First-principles data

r²SCAN gives SrPd2Al9(100) surface [I4_1/amd, #141] (terminated by SrPdAl over 2 Al) a vacuum work function of 3.24 eV.
r²SCAN gives Yb4Mg3H14(20-21) surface [P-62m, #189] (terminated by H (out of 5 H) over H) a vacuum work function of 2.70 eV.
r²SCAN gives YPt2B(10-11) surface [P6_222, #180] (terminated by Y over YPt) a vacuum work function of 2.83 eV.
r²SCAN gives Nb6Co16Si7 G phase(100) surface (terminated by Nb4Si3 over 4 Co) a vacuum work function of 4.05 eV.
r²SCAN predicts that filled skutterudite BaRu4Sb12(211) surface (terminated by Sb over Sb and Sb) has a vacuum work function of 4.60 eV.
r²SCAN+rVV10 predicts that CuHg2InSe4(100) surface [Cm, #8] (terminated by 0.5 Hg (out of 2 Hg) over 2 Se) has a vacuum work function of 5.52 eV.
r²SCAN gives Ag2NiRhO4(11-1) surface [P2/m, #10] (terminated by 2 O over Ag2NiRh) a vacuum work function of 4.97 eV.
r²SCAN predicts that Ga8As7N(111) surface [F-43m, #216] (terminated by Ga over As3N) has a vacuum work function of 5.60 eV.
r²SCAN predicts that cubic Sc3In(110) surface (terminated by a half-occupied layer of ScIn over 2 Sc) has a vacuum work function of 3.70 eV.
r²SCAN gives Pd8Ge(110) surface [I4/mmm, #139] (terminated by Pd2Ge over 3 Pd) a vacuum work function of 4.70 eV.
r²SCAN gives the (110) surface of Nb [Im-3m] (ending in Nb over Nb) a vacuum work function of 4.58 eV. When it is measured, the work function is 4.63 eV ((110) face).
r²SCAN+rVV10 predicts that the (011) surface of KU2Se6 [Immm] (ending in half a plane of K over Se) has a vacuum work function of 5.03 eV.
r²SCAN gives BaIn4(101) surface [I4/mmm, #139] (terminated by In over In and In) a vacuum work function of 4.17 eV.
r²SCAN predicts that LaGaN(01-12) surface [R-3m, #166] (terminated by La over Ga) has a vacuum work function of 2.68 eV.
r²SCAN gives the (0001) surface of ErMg2 [P63/mmc] (ending in 3 Mg over Er) a vacuum work function of 3.85 eV.
r²SCAN predicts that the (110) face of dysprosium chromate(V) [I4_1/amd, #141] (terminated by 2 O over DyCr) has a vacuum work function of 5.02 eV.
r²SCAN predicts that Pt3Cd(010) surface [Cmmm, #65] (terminated by PtCd over 2 Pt) has a vacuum work function of 4.77 eV.
r²SCAN predicts that the (311) surface of CuV2S4 [Fd-3m] (ending in 3 S over S) has a vacuum work function of 5.73 eV.
r²SCAN gives Ti2PbC MAX phase(0001) surface (terminated by Pb over Ti) a vacuum work function of 4.75 eV.
r²SCAN gives Fe6Al2B(11-20) surface [P-62m, #189] (terminated by Fe over 2 Fe) a vacuum work function of 4.58 eV.
r²SCAN gives Sr4Mg3Ag(100) surface [P4/mmm, #123] (terminated by Mg3Ag over 4 Sr) a vacuum work function of 3.37 eV.
r²SCAN predicts that Ta3Te4(60-1) surface [C2/m, #12] (terminated by Ta over a half-occupied layer of Te, Ta, a half-occupied layer of Te and Ta) has a vacuum work function of 4.08 eV.
r²SCAN predicts that the (111) surface of Ba7Al4Ge9 [Fmm2] (ending in Al over Ba) has a vacuum work function of 3.19 eV.
r²SCAN predicts that TiAl3-type TaGa3(101) surface (terminated by a half-occupied layer of Ga over Ga and Ta) has a vacuum work function of 4.35 eV.